At the GAM level, Be₂STe [I-42d] ((001) biaxial strain, ε = +1.2%) (remark: without LO-TO splitting) shows a highest zone-center phonon frequency of 557 cm-1.

At the r²SCAN level, NbGa₃ [I4/mmm] (uniaxial strain ε = +1.6% along [001]) (remark: without LO-TO splitting) shows a highest zone-center phonon frequency of 251 cm-1.

At the PBEsol level, NaYIn2Br6 [R3] (+3.6% shear strain between [0001] and [11-20]) (remark: without LO-TO splitting) shows a highest zone-center phonon frequency of 190 cm-1.

According to HSE06+D3, 3R-WS₂ (remark: without LO-TO splitting) has a highest zone-center phonon frequency of 457 cm-1. When WS2 (P63/mmc) is measured, the highest zone-centre phonon is 438 cm⁻¹ (at 300 K, by infrared reflectance, on a pressed pellet).

According to PBEsol, Hf₂PdN [P6₃/mmc] (remark: without LO-TO splitting) has a highest zone-center phonon frequency of 523 cm-1.

According to HSE06, Nb₂WB₆ [R-3m] (remark: without LO-TO splitting) has a highest zone-center phonon frequency of 860 cm-1.

At the r²SCAN level, MoCu [P4/mmm] (remark: without LO-TO splitting) shows a highest zone-center phonon frequency of 251 cm-1.

According to PBEsol, TiSn₃S₈ [R-3m] (remark: without LO-TO splitting) has a highest zone-center phonon frequency of 329 cm-1.

At the HSE06 level, W₂MoNi [P4/mmm] (remark: without LO-TO splitting) shows a highest zone-center phonon frequency of 263 cm-1.

According to r²SCAN, Rb₂KInBr₄ [P2/m] (remark: without LO-TO splitting) has a highest zone-center phonon frequency of 119 cm-1.

According to r²SCAN, Sr₂MgMoO₆ [P-1] (remark: without LO-TO splitting) has a highest zone-center phonon frequency of 823 cm-1.

According to HSE06, RuPtO₄ [Cmmm] ((001) biaxial strain, ε = -1.2%) (remark: doubtful: the run may have ended in a false, metastable or unconverged electronic or spin state; without LO-TO splitting) has a highest zone-center phonon frequency of 803 cm-1.